Computed values

HSE06 predicts that CsGaGeSeS3 [P1] has a computed band gap of 2.58 eV. GLLB-SC predicts that Ti2Ge3C5 [P3m1] has a computed band gap of 1.68 eV. r2SCAN+D3(BJ) predicts that Ag2HgSnS2TeSe [P1] (remark: doubtful: the gap is so narrow that the bands may be crossed or inverted) has a computed band gap of 0.12 eV. LDA predicts that Sr2In2O5 [I-42m] (on the lattice of Ba2In2O5) has a computed band gap of 1.37 eV. r2SCAN predicts that WC-type VN has a computed band gap of 0.00 eV. In the lab, VN (NaCl type, Fm-3m) shows a band gap of 0 eV (a metal, no gap). BEEF-vdW predicts that SnGe3Si6 [Imm2] (-3% biaxial strain in the (100) plane) has a computed band gap of 0.00 eV. LDA gives the zinc aluminum tin nitride ZnAl2SnN4 [I-4] a computed band gap of 2.27 eV. PBEsol gives Ge5SSeTe3 [Cm] a computed band gap of 0.43 eV. HSE06 predicts that MgZn2SeTe2 [Imm2] has a computed band gap of 2.54 eV. HSE06 gives intermetallic Ca2PdAu [Fm-3m] a computed band gap of 0.00 eV. revTPSS gives Cs2InP [Amm2] a computed band gap of 0.31 eV. HISS gives Hf2Ta2CN2 [Imm2] a computed band gap of 0.00 eV. PBEsol predicts that the yttrium aluminum oxide YAlO3 [Pnma] (-2.4% equibiaxial strain in (001), other strain components zero) has a computed band gap of 5.57 eV. GW (G0W0 from HSE06) predicts that the lithium silver chloride Li3AgCl4 [R3m] (biaxially strained by +1% in the (0001) plane) has a computed band gap of 5.54 eV. HISS gives SrScZn2Ga2 [P-3m1] a computed band gap of 0.00 eV. HSE12 predicts that intermetallic TaNbMn [Imma] (using the TaVMn cell parameters) (remark: doubtful: it relaxed to a cell whose proportions differ from the given one's by over 8%) has a computed band gap of 0.00 eV. HSE06 gives intermetallic WRu3Al2 [P4/mmm] (+2% equibiaxial strain in (100), other strain components zero) a computed band gap of 0.00 eV. HSE06 predicts that face-centered cubic Al (under uniaxial strain of -1.2% in the [111] direction) has a computed band gap of 0.00 eV. As measured, unstrained Al (Fm-3m) has a band gap of 0 eV (a metal, no gap). r2SCAN gives the osmium boride OsB [Immm] a computed band gap of 0.00 eV. TASK gives In3GaAsP3 [R3m] a computed band gap of 1.02 eV. DD-PBE0+SOC gives Pb2Zn3Se3Te2 [R3m] a computed band gap of 0.71 eV. HSE06 gives AgSbF6 [R-3] (12 GPa) a computed band gap of 3.82 eV. HSE06+D3 gives the aluminum telluride Al2Te5 [Cmc21] (biaxially strained by +2% in the (001) plane) a computed band gap of 1.57 eV. sX-LDA predicts that WMo2Cr [F-43m] (-1.5% biaxial strain in the (001) plane) has a computed band gap of 0.00 eV. LDA gives Sr2Ca2Ru4SiGe3 [I4mm] a computed band gap of 0.00 eV. PBEsol+DMFT predicts that the sodium lithium nickel oxide NaLiNi2O4 [P-1] has a computed band gap of 0.00 eV. HSE06 gives intermetallic VIr3 [Pm-3m] a computed band gap of 0.00 eV. DD-r2SCANH predicts that the magnesium zinc oxide MgZn2O3 [P-3m1] has a computed band gap of 4.66 eV. In experiments on MgZn2O3 (alloy, P63mc), the band gap is 3.99 eV (film, optical transmission). evGW0@r2SCAN predicts that Al2Te2ClI [P1] has a computed band gap of 3.43 eV. HSE06 gives CdGa4Sb4Te [R3m] a computed band gap of 0.67 eV. Measurements on CdGa4Sb4Te (alloy, F-43m) find a band gap of 0.8 eV (300 K, handbook value). r2SCAN predicts that the indium aluminum antimonide In4AlSb5 [I-4m2] has a computed band gap of 0.37 eV. BLYP+U gives Cd5S3Te2 [Imm2] a computed band gap of 0.22 eV. Measurements on CdS0.6Te0.4 (alloy) find an optical gap of 1.54 eV (film, direct allowed transition, Tauc plot).